First-principles data

We ran HSE06 on SnBrCl in Amm2, No. 38 and found that its computed minimum vertical gap between the valence and conduction bands is 3.41 eV and its computed fundamental gap including spin–orbit effects is 3.25 eV.
When Sm2CoCrO6 in P21/m is calculated with r²SCAN (remark: 4f levels left out), the computed minimum vertical gap between the valence and conduction bands is 0.95 eV.
We ran HSE06 on Pb2PtI6 in C2/m and found that its computed minimum vertical gap between the valence and conduction bands is 2.51 eV.
When CaLu4ON4 in P4/nmm, No. 129 is calculated with r²SCAN, the computed minimum vertical gap between the valence and conduction bands is 0.32 eV.
We ran r²SCAN on LiAlSi2N4 in Pc, No. 7 and found that its computed minimum vertical gap between the valence and conduction bands is 5.44 eV.
We ran r2SCAN+rVV10 on CsAu3Tl2Sb2 in R-3m (no spin) and found that its computed minimum vertical gap between the valence and conduction bands is 0.58 eV.
When ZnPN in Cc, No. 9 is calculated with HSEsol, the computed minimum vertical gap between the valence and conduction bands is 3.39 eV, the crystallographic density D_x is 4.77 g/cc and the signed distance to the hull of all other phases (positive above) is 141 meV atom⁻¹.
As measured, HfO2 (monoclinic, P21/c) has a smallest direct gap of 5.61 eV (powder, 300 K, diffuse reflectance). When hafnia (HfO2) in P42/nmc, No. 137 is calculated with HSE06, the computed minimum vertical gap between the valence and conduction bands is 6.45 eV.
Experimentally, LiGaO2 (Pna21) has a band gap of 5.6 eV (powder, optical band gap). We ran HSE06 on lithium gallium oxide (LiGaO2) in P3121, No. 152 and found that its computed minimum vertical gap between the valence and conduction bands is 4.93 eV.
We ran r²SCAN on Cs2CuBeF6 in P21/m, No. 11 and found that its computed minimum vertical gap between the valence and conduction bands is 2.53 eV.
When AgTaCl7 in P21/m, No. 11 is calculated with r2SCAN+rVV10, the computed minimum vertical gap between the valence and conduction bands is 1.06 eV.
When CdZn3Te4 in I-42m, No. 121 is calculated with HSE06, the computed minimum vertical gap between the valence and conduction bands is 1.93 eV, the crystallographic density D_x is 5.57 g/cc and the signed distance to the hull of all other phases (positive above) is 6 meV atom⁻¹.
In experiments on SiP2 (Pnma), the smallest direct gap is 2.26 eV (orthorhombic layered, polarisation-resolved reflectance contrast). We ran r²SCAN on orthorhombic SiP2 in Pnma and found that its computed minimum vertical gap between the valence and conduction bands is 1.62 eV.
When Ca3MgSe4 in I4/mmm is calculated with HSE06, the computed minimum vertical gap between the valence and conduction bands is 3.16 eV, the crystallographic density D_x is 3.84 g/cc and the signed distance to the hull of all other phases (positive above) is 37 meV atom⁻¹.
When NaSc2NbO6 in R3 is calculated with r2SCANh, the computed minimum vertical gap between the valence and conduction bands is 5.45 eV and the crystallographic density D_x is 4.24 g/cc.
When LiPmF4 in I41/a, No. 88 is calculated with HSE06 (remark: 4f levels left out), the computed minimum vertical gap between the valence and conduction bands is 10.21 eV.
When Na2WTcO6 in P-1, No. 2 is calculated with r²SCAN, the computed minimum vertical gap between the valence and conduction bands is 1.76 eV.
When Rb4BiSnI3 in P-3m1 is calculated with HSE06, the computed minimum vertical gap between the valence and conduction bands is 0.51 eV.
When CsBa2Br4Cl in I4/mcm, No. 140 is calculated with HSE06, the computed minimum vertical gap between the valence and conduction bands is 5.57 eV.
When thiospinel magnesium thiochromite is calculated with r2SCAN+rVV10, the computed minimum vertical gap between the valence and conduction bands is 1.73 eV.
We ran r2SCAN+U on FeAl(PO4)2 in P1, No. 1 and found that its computed minimum vertical gap between the valence and conduction bands is 3.23 eV.
Experimentally, LuPO4 (I41/amd) has a band gap of 8.3 eV. We ran r²SCAN on LuPO4 in I41/a and found that its computed minimum vertical gap between the valence and conduction bands is 6.62 eV.
We ran r²SCAN on CsIF8 in I4mm, No. 107 and found that its computed minimum vertical gap between the valence and conduction bands is 2.61 eV.
When NaYI2F2 in Pmma, No. 51 is calculated with HSE06+D3, the computed minimum vertical gap between the valence and conduction bands is 4.06 eV, the crystallographic density D_x is 5.03 g/cc and the signed distance to the hull of all other phases (positive above) is 53 meV atom⁻¹.
We ran r²SCAN on LiLuO2 in Pca21, No. 29 and found that its computed minimum vertical gap between the valence and conduction bands is 5.27 eV.
When LiAgLu2Te4 in R3m is calculated with HSE06, the computed minimum vertical gap between the valence and conduction bands is 2.47 eV, the crystallographic density D_x is 6.83 g/cc and the signed distance to the hull of all other phases (positive above) is -14 meV atom⁻¹.
We ran HSE06 on Cs2Hg3I6Br2 in Cm, No. 8 and found that its computed minimum vertical gap between the valence and conduction bands is 2.84 eV.
We ran HSE06 on K2Ag2HfTe4 in C222, No. 21 and found that its computed minimum vertical gap between the valence and conduction bands is 2.16 eV.
When LiMnP in P4222, No. 93 is calculated with HSE06, the computed minimum vertical gap between the valence and conduction bands is 1.67 eV.
Measurements on ZrO2 (P21/c) find a smallest direct gap of 5.3 eV (monoclinic, electron energy loss spectroscopy). We ran HSE06 on monoclinic zirconium dioxide in P21/c, No. 14 and found that its computed minimum vertical gap between the valence and conduction bands is 5.26 eV.
We ran HSE06 on CsSrThF7 in Imm2, No. 44 and found that its computed minimum vertical gap between the valence and conduction bands is 8.27 eV and its crystallographic density D_x is 4.86 g/cc.
We ran GGA-PBE on Li3FeO4(O2) in P-4c2, No. 116 and found that its computed minimum vertical gap between the valence and conduction bands is 0.53 eV.